PET-OMAD-S (machine-learned potential) gives Al4N6ScY (Cm) a ΔE_f of -1.54 eV atom⁻¹. GGA-PBEsol gives a sheet of ReSSe a workfunction of 4.44 eV. MACE-MPA-0 (machine-learned potential) gives TiNbRu4 (F-43m) a lowest optical-branch frequency at the BZ center (negative for an imaginary mode) of -69.69 1/cm. PBE+D3(BJ) gives ε-Cu3Sn (Pmmn) (+3.6% biaxial strain in the (001) plane, other dimensions held) a density of states within about 0.2 eV of the Fermi energy of 0.273 states/eV per atom. r²SCAN+rVV10 gives As2B3InN2 (P3m1) a cell volume per atom of 12.7 A^3/atom. GGA-PBEsol gives Au2InN (P4/mmm) a cell volume per atom of 22.3 A^3/atom. GGA-PBE gives R8 silicon (R-3) (at 5 GPa) (remark: without LO-TO splitting) a maximum zone-center phonon frequency (no LO-TO splitting) of 506 1/cm. Experimentally, Si (diamond cubic, Fd-3m) at ambient pressure has a highest zone-centre phonon of 520 cm⁻¹ (single crystal, micro-Raman). vdW-DF-cx gives NbO5Ta (Pm) (+1.5% strain applied along the [001] axis) (remark: doubtful) a m_e* of 0.60 m0. PET-MAD-S 1.6+D3(BJ) (machine-learned potential) gives D019 Ti3Ga (P63/mmc) (-0.75% uniaxial strain along [11-20]) a cell volume per atom of 15.9 A^3/atom. Experiment gives unstrained Ti3Ga (P63/mmc) a volume of 16.54 Å³/atom (diffraction). r2SCAN meta-GGA gives Ni3Ga (Pm-3m) a density of states within about 0.2 eV of the Fermi energy of 0.571 states/eV per atom, an avg. Fermi velocity v_F of 3.079 10⁵ m/s, a spin polarization around the Fermi energy of -61.44 % and a maximum atom-resolved spin moment of 0.382 Bohr magnetons. r²SCAN+rVV10 predicts that B4CoFeMo4 (P4/m) (under biaxial strain of +2% in the (110) plane, other dimensions fixed) has a net magnetic moment μ of 0.37 μB/atom. WC gives Cu3In2O6Sc (P-3m1) (remark: doubtful) an orientationally averaged effective hole mass (harmonic average) of 4.237 m0. WC predicts that rhombohedral BaTiO3 (R3m) (-3% biaxial strain in the (0001) plane) has a m_e* of 0.68 m0. When unstrained BaTiO3 (P4mm) is measured, the electron mass is 6.5 m_e. GGA-PBEsol predicts that CuTi (P-6m2) (at 10 GPa) has a cell volume per atom of 12.8 A^3/atom. In the lab, CuTi (P4/mmm) at ambient pressure shows a volume of 14.08 Å³/atom (diffraction). r²SCAN+D3(BJ)-ATM gives AsCaISr (Pmm2) an average high-frequency dielectric constant of 4.436 and a directionally averaged long-wavelength refractive index of 2.106. GGA-PBEsol gives HgMg5Te6 (Cm) an orientationally averaged effective hole mass (harmonic average) of 0.333 m0. HSE06@PBE predicts that Al4Te2SeS (Cm) has a calculated min. direct gap of 1.802 eV. GGA-PBEsol predicts that N3Nb2V (C2/m) (ε_biax = +1% in the (001) plane) has a cell volume per atom of 9.9 A^3/atom. PET-OMat-S (machine-learned potential) predicts that MgPbSeTe (R3m) (remark: without LO-TO splitting) has a maximum zone-center phonon frequency (no LO-TO splitting) of 204 1/cm. HSE06 hybrid DFT gives Nb2O8TiV (Cm) a calculated bandgap energy of 0.00 eV. GGA-PBEsol gives ε-Bi2O3 (Pccn) (-0.5% biaxial strain in the (100) plane) a largest Bi–ligand distance in the first coordination shell of 2.509 Å and a strain along the (100) plane normal of 0.563 %. r2SCAN meta-GGA predicts that ordered ScIn0.5Ga0.5O3 (R3) has a m_e* of 0.39 m0. PW91 gives OPb6 (P-31c) (ε_biax = -3% in the (0001) plane) a density of states within about 0.4 eV of the Fermi energy of 0.426 states/eV per atom. TPSS predicts that LiO2Y (I41/amd) (same cell size and shape as LiInO2) has an orientationally averaged effective hole mass (harmonic average) of 0.769 m0.